DFT results

Li2CuBr3 (P-3m1) by PET-OMat-S (machine-learned potential) => volume 20 Å^3/atom
BNbC2 (P63mc) by PET-OMat-S (machine-learned potential) => lowest ω_opt(Γ) (< 0 if imaginary) -128.2 cm-1
orthorhombic CaCl2 (Pnnm), -1.2% biaxial strain in the (010) plane by DFT-PBE (remark: doubtful: the cell may not be fully relaxed) => volume 29 Å^3/atom [expt.: unstrained CaCl2 (Pnnm): volume 28.09 Å³/atom (diffraction)]
Hf2CN (P4/mmm), -2.4% biaxial strain in the (001) plane by DFT-PBE => volume 12 Å^3/atom
Cu2O (Pn-3m) by WC => orientationally averaged effective hole mass (harmonic average) 0.356 m₀, Voigt–Reuss–Hill shear modulus 2.08 GPa, Hill-averaged Young's modulus 6.21 GPa, elastic stiffness coefficient c11 136.3 GPa, elastic stiffness coefficient c12 128.7 GPa [expt.: hole mass 0.58 m_e (cyclotron resonance), shear modulus 10.35 GPa (Cu2O type, Hill average from single-crystal elastic constants, ultrasonic pulse), Young's modulus 30.12 GPa, C11 126.1 GPa (cuprite, 293 K), C12 105 GPa (cuprite, simple cubic, quoted earlier experiment)]
AlAgRuNb (F-43m) by PET-OMAD-S (machine-learned potential) => Voigt–Reuss–Hill shear modulus 16.35 GPa, Hill-averaged Young's modulus 47.56 GPa, elastic stiffness coefficient c11 179.4 GPa, elastic stiffness coefficient c12 173.7 GPa, elastic stiffness coefficient c44 41.81 GPa, νH 0.455
GaBN2 (P3m1) by rev-vdW-DF2 => volume 13 Å^3/atom
In4B2P5As (Pm) by DFT-PBE => B-site bond length averaged over the 4 nearest neighbours 2.114 Å
NiTi2Si6 (I4/mmm) by DFT-r2SCAN => mass density 3.942 g/cm^3, average nearest-neighbor distance 2.434 Å, a-axis length 3.535 Å, unit-cell parameter c 21.77 Å, Ti-site bond length averaged over the 8 nearest neighbours 2.638 Å
Ga4ScYN6 (Cm), (100) in-plane biaxial strain of +1.6% by DFT-r2SCAN => volume 13 Å^3/atom
Pu2C3-type Y2C3, ε = -1.5% along [111], all other strain components zero by DFT-PBEsol => average nearest-neighbor distance 1.791 Å, minimum first-shell distance around C 1.339 Å, largest C–ligand distance in the first coordination shell 1.339 Å
Li2ZrMn3O8 (Cc) by DFT-r2SCAN => maximum atom-resolved spin moment 3.710 Bohr magnetons